Within DFT (PBE), MnCo4In (space group P63mc) is found to have a formation energy of 0.05 eV atom⁻¹.

Within PET-MAD-S 1.6 (machine-learned potential), antifluorite K2SnCl6 (+2.25% biaxial strain in the (001) plane) is found to have a ΔE vs. the undeformed cell of 1.748 meV atom⁻¹ and an average in-plane stress (tensile positive) of 0.436 GPa.

B2 CuPd (space group Pm-3m, cubic) was studied in AM05 (remark: without LO-TO splitting), where its maximum zone-center phonon frequency (no LO-TO splitting) equals 233 1/cm.

Within rev-vdW-DF2, monoclinic W3MoSe4Te4 (space group Pm, monoclinic) (-2.4% uniaxial strain along [100]) is found to have a calculated bandgap of 0.86 eV.

Within DFT (PBEsol), Ga2AlAs3 (space group P3m1) (+3% biaxial strain in the (0001) plane) is found to have a calculated Eg^dir of 0.161 eV.

Within PET-OMat-S (machine-learned potential), Pb2GeSn (space group P3m1) is found to have a G_Hill of 7.38 GPa, an E_Hill of 20.49 GPa, an elastic constant C11 of 34.95 GPa, an elastic constant C12 of 20.28 GPa, an elastic constant C13 of 31.45 GPa and an elastic constant C33 of 64.81 GPa.

InGaO3 (space group R32) was studied in DFT-LDA, where its formation energy equals -2.00 eV atom⁻¹.

monoclinic GeSi2N4 (space group Pm, monoclinic) (at 1.5 GPa) was studied in DFT (PBEsol), where its longest Si–neighbour distance in the first coordination sphere equals 1.769 Å and its dilatation ΔV/V equals -0.660 %.

Within GW (G₀W₀@PBE), InGaAl2O6 (space group R3) is found to have a calculated bandgap of 4.86 eV.

Within MACE-MPA-0 (machine-learned potential), monoclinic PdPtSi2 (space group P21/m, monoclinic) (remark: without LO-TO splitting) is found to have a maximum zone-center phonon frequency (no LO-TO splitting) of 349 1/cm.

As measured, GeSe (Pnma) has a bulk modulus of 37.9 GPa. Within r2SCAN meta-GGA, rock-salt GeSe is found to have a bulk modulus B of 63 GPa.

Within GFN1-xTB (tight binding), rhombohedral TiSi2N4 (space group R3m, rhombohedral) is found to have a calculated bandgap of 0.49 eV.

Within DFT-LDA, K2SeBr6 (space group Fm-3m) (-2% uniaxial strain along [110]) is found to have a ΔE vs. the undeformed cell of 1.201 meV atom⁻¹ and an applied uniaxial stress (σ > 0 for tension) of -0.666 GPa.

Within rev-vdW-DF2, h-BN (-2.4% uniaxial strain along [1-100]) is found to have a mean ε_trans of 0.219 %.

Within PBE+D3(BJ), orthorhombic Cu2SiP2Cl2 (space group Fmm2, orthorhombic) is found to have a formation energy of -0.19 eV atom⁻¹.

RuCu (space group P-6m2) was studied in DFT (PBE), where its formation energy equals 0.32 eV atom⁻¹.

Within PBE+rVV10L, B2 CuZr (-1% uniaxial strain along [110]) is found to have a density of electronic states g(E) within roughly 0.2 eV on either side of the Fermi level of 1.353 states/eV per atom and an average Fermi velocity of 2.989 10⁵ m/s.

As measured, SnO2 (P42/mnm) has a volume of 11.92 Å³/atom (diffraction). monoclinic SnO2 (space group C2/c, monoclinic) was studied in MACE-MPA-0 (machine-learned potential), where its volume equals 17.0 Å^3/atom.

trigonal Ge2As2Te5 (space group P-3m1, trigonal) (at 6 GPa) was studied in DFT-LDA, where its volume equals 23.6 Å^3/atom.

Within DFT-LDA, cubic RuAgO3 (space group Fd-3m, cubic) (+1.5% uniaxial strain along [111]) (remark: doubtful) is found to have a shortest bond length from Ru to its first coordination sphere of 1.897 Å.

Within PET-OMat-S (machine-learned potential), GeSi2 (space group Cm) (+0.75% uniaxial strain along [001]) is found to have a volume of 21.5 Å^3/atom.

Within PET-MAD-S 1.6 (machine-learned potential), trigonal Al3PAsSb (space group P3m1, trigonal) is found to have a G_Hill of 35.86 GPa, an E_Hill of 90.70 GPa, an elastic constant C11 of 114.5 GPa, an elastic constant C12 of 39.72 GPa, an elastic constant C13 of 33.71 GPa and an elastic constant C33 of 135.1 GPa.

triclinic Cd2B2O5 (space group P-1, triclinic) (+1% biaxial strain in the (010) plane) was studied in DFT (PBE), where its ΔE vs. the undeformed cell equals 1.041 meV atom⁻¹ and its average in-plane stress (tensile positive) equals 1.428 GPa.

Within DFT (PBEsol), tetragonal Ti5C2N3 (space group I4/mmm, tetragonal) (on the lattice of Hf5C2N3) is found to have a density of electronic states g(E) within roughly 0.2 eV on either side of the Fermi level of 0.468 states/eV per atom.